Simulation summary

* Co8N (Fm-3m), +1.5% shear strain between [001] and [110]: DFT (PBEsol) (remark: without LO-TO splitting) maximum zone-center phonon frequency (no LO-TO splitting) 612 cm-1
* tetragonal MgB2GeN4 (I-42m): r2SCAN meta-GGA mean atomic volume 8 Å³/atom
* tetragonal AgGa2PSe2 (I-4m2): r2SCAN meta-GGA isotropic average of the lattice thermal conductivity tensor at 300 K 1.860 W/(m·K), phonon thermal conductivity κph in the plane normal to c at 300 K 2.429 W/(m·K), lattice thermal conductivity (κxx + κyy + κzz)/3 at 300 K with one isotope per element 1.877 W/(m·K)
* tetragonal Ag2ZnGeSe4 (I-4): DFT (PBEsol) (remark: without LO-TO splitting) maximum zone-center phonon frequency (no LO-TO splitting) 254 cm-1
* rhombohedral Al4PAsSb2 (R3m): PET-OMat-S+D3(BJ) (machine-learned potential) min. optical phonon freq. at Γ (imag. as negative) 40.31 cm-1, isotropic average of the lattice thermal conductivity tensor at 300 K 17.94 W/(m·K), phonon thermal conductivity κph in the plane normal to c at 300 K 21.13 W/(m·K), lattice thermal conductivity (κxx + κyy + κzz)/3 at 300 K with one isotope per element 18.09 W/(m·K)
* rhombohedral KAlS2 (R-3m): HSE06 hybrid DFT compression modulus 61 GPa
* CdI2-type VTe2, +4.5% shear strain between [1-100] and [11-20]: TM density of states within about 0.2 eV of the Fermi energy 0.547 states/eV per atom, Fermi-surface average of vF 2.852 10⁵ m/s, spin polarization ratio near the Fermi energy 61.07 %, largest single-site spin moment (m_max) 1.368 μ_B
* hexagonal Ba2InAuAs2 (P-6m2): r2SCAN meta-GGA volumetric mass density 6.832 g/cc, mean nearest-neighbour distance 2.951 Å, unit-cell edge length a 4.649 Å, unit cell dimension c 9.559 Å, mean distance between the indium site and the 3 closest atoms 2.684 Å
* monoclinic Mg2Sb3As (C2): HSE12s calculated band-gap energy 1.3 eV
* trigonal NbMoSi2 (P3m1): PET-OMat-S (machine-learned potential) min. optical phonon freq. at Γ (imag. as negative) 107.5 cm-1
* hexagonal Sc3LiIn3Si2 (P-62m): PET-OMAD-S (machine-learned potential) (remark: without LO-TO splitting) maximum zone-center phonon frequency (no LO-TO splitting) 480 cm-1
* trigonal W3VSi2C6 (P3m1), at 10 GPa: PBEsol+DMFT max. long-lived d moment (PM state) 0.168 μ_B, maximum equal-time d-shell moment 1.698 μ_B, mass enhancement m*/m 1.054
* cubic Ti2MoPt (Fm-3m): DFT-LDA heat of formation -0.7 eV/atom
* monoclinic SrAgI2Br (C2): r2SCAN meta-GGA min. optical phonon freq. at Γ (imag. as negative) 14.03 cm-1, average high-frequency dielectric constant 3.899, n_avg (long-wavelength limit, mean over directions) 1.975
* hexagonal Cr2AlB (P63/mmc), +0.8% uniaxial strain along [11-20]: HSE06 hybrid DFT calculated band-gap energy 0.0 eV
* orthorhombic TiCoAl2 (Cmmm): PBEsol+DMFT max. long-lived d moment (PM state) 0.329 μ_B, maximum equal-time d-shell moment 1.671 μ_B, mass enhancement m*/m 1.407
* rhombohedral HgZn4Se2Te3 (R3m): SevenNet-0 (machine-learned potential) (remark: without LO-TO splitting) maximum zone-center phonon frequency (no LO-TO splitting) 198 cm-1
* L12 MnPt3, +2% biaxial strain in the (111) plane: AM05 net magnetization 1.1 μB per atom [measured: unstrained MnPt3 (Pm-3m): saturation moment per atom 1.01 μB]
* Rb3RhH6 (Fm-3m), -0.8% uniaxial strain along [110]: r2SCAN meta-GGA mean atomic volume 16 Å³/atom
* ZrSn3S7Se (R3m): optB88-vdW calculated band-gap energy 0.5 eV
* B19 TiAu (Pmma), -1% biaxial strain in the (100) plane: DFT-LDA net magnetization 0.1 μB per atom
* tetragonal CdTaN2 (P4/mmm): HSE06 hybrid DFT calculated band-gap energy 0.0 eV
* monoclinic PbSnSeTe (P2/m): r2SCAN meta-GGA mean atomic volume 31 Å³/atom
* monoclinic Mg3CdO4 (C2/m): mBJ hole effective mass (harmonic mean over directions) 1.408 m_e